IrCo3Ni2 in P3m1, No. 156, (11-20) facet, film 6.4 angstroms in thickness
functional: hybrid DFT (HSE06)
remark: doubtful: the run may have ended in a false, metastable or unconverged electronic or spin state
total magnetic moment per atom: 1.42 Bohr magnetons per atom

Ni3In in I4/mmm, No. 139
functional: PET-OMat-S (machine-learned potential)
lowest optical-branch frequency at the BZ center (negative for an imaginary mode): 145.4 cm⁻¹

Ti2SnN in P63/mmc, (11-20) surface, 4.7 Å film
functional: HSE03
DOS within ~0.2 eV of EF: 0.533 states/eV per atom

PdNi5 in P-3m1, No. 164
functional: DFT (PBEsol)
DOS within ~0.4 eV of EF: 1.503 states/eV per atom
spin polarisation of the electronic states near the Fermi level: -64.55 %
GH: 97.74 GPa
Hill Young's modulus EH: 255.6 GPa
C11: 375.8 GPa
C12: 157.2 GPa

TaMn4Al3 in P4/mmm, No. 123, (110) facet, film 6.3 angstroms in thickness
functional: hybrid DFT (HSE06)
remark: doubtful
DOS within ~0.2 eV of EF: 0.456 states/eV per atom
spin polarisation of the electronic states near the Fermi level: -17.40 %

BaSr2CaSe4 in P2/m, No. 10
functional: DD-RSH-CAM
calculated largest energy gap near the Fermi level: 3.605 eV
calculated E_LUMO − E_HOMO: 3.605 eV

SrMnZrN3 in P2_1/m, No. 11, (001) facet, film 14.6 angstroms in thickness
functional: HISS
highest spin magnetic moment among all atomic sites: 2.567 Bohr magnetons

Rh3NiAl6 in P3m1, No. 156, Ni_Rh^0 center (site 2 of 3), 30 atoms per supercell, pure elements as reference
functional: hybrid DFT (HSE06)
remark: doubtful: it includes the strain energy of another functional's geometry
formation enthalpy: 0.86 eV

SrMgAg2In2 in P-3m1, No. 164, (11-20) facet, film 9.4 angstroms in thickness
functional: DFT (PBEsol)
specific surface energy: 0.81 J/m2

Y6RhZn5 in Cmmm, No. 65
functional: HISS
DOS within ~0.4 eV of EF: 0.485 states/eV per atom

Na3Bi in P-3c1, No. 165, (10-10) facet, film 13.5 angstroms in thickness
functional: hybrid DFT (HSE06)
E_vac − E_VBM: 3.72 eV

gamma-Ti3O5
functional: DFT (r2SCAN)
lattice parameter a: 10.09 Å
cell parameter along the b axis: 5.029 Å
lattice parameter c: 7.201 Å
experiment: a = 10.115, b = 5.074, c = 7.182 Å (on the paper's own axes)